DFT results

tetragonal TiSb₂ (titanium antimonide) (I4/mcm), +0.5% biaxial strain in the (001) plane; vdW-DF2; average volume per atom: 25.1 Å^3/atom [experiment: unstrained TiSb2 (I4/mcm): volume 21.42 Å³/atom (293 K, diffraction)]
sphalerite (ZnS), at 1.5 GPa; PET-OMAD-S+D3(BJ) (machine-learned potential); average volume per atom: 18.4 Å^3/atom [experiment: ZnS (F-43m) at ambient pressure: volume 20.51 Å³/atom (diffraction)]